First-principles data

formula & space group & method & volume [Å³/atom] & experiment \\
\hline
RuIr3O8 & Immm & PBEsol & 10.5 & - \\
OsRu3Te4Se4 & C2/m & PET-MAD-S 1.6 (machine-learned potential) & 21.1 & - \\
BiKS2 & P-3m1 & PET-OMat-S+D3(BJ) (machine-learned potential) & 26.9 & BiKS2 (R-3m): volume = 27.18 Å³/atom (293 K, diffraction) \\
Ni3CuRhTa & R3m & PBEsol & 12.0 & - \\
Nb4Ta4Zr3Hf & Cm & PET-OMat-S (machine-learned potential) & 19.6 & - \\
Sn6CuAu5 & P-31m & PBEsol & 21.8 & - \\
NiAs-type VS & P63/mmc & PET-OMat-S (machine-learned potential) & 13.3 & volume = 14.21 Å³/atom (diffraction) \\
SbP3S6 & Pmc2_1 & rev-vdW-DF2 & 21.2 & - \\